Calculated properties

Q: What does LDA give for Zr₃IrCu₂Al₃ (P-62m) (at a pressure of 12 GPa)?
A: The density of states within about 0.2 eV of the Fermi level is 0.801 states/eV per atom.

Task: estimate the r²SCAN result for Ru3Co2Rh3 (Pmm2).
Answer: lattice constant a 2.675 Å, lattice constant b 4.237 Å, lattice constant c 9.246 Å, density 11.56 g/cm³, mean distance to the nearest neighbour 2.607 Å and shortest distance from Co to its first shell of neighbours 2.592 Å

In the lab, BiOF (P4/nmm) shows a band gap of 3.93 eV (powder, diffuse reflectance).
Q: What does HSE06 give for bismuth oxide fluoride (R-3m)?
A: The calculated band gap is 4.39 eV.

Q: What does r²SCAN give for Nb₃Ir₂ (P4/mmm)?
A: The formation energy is -0.45 eV per atom.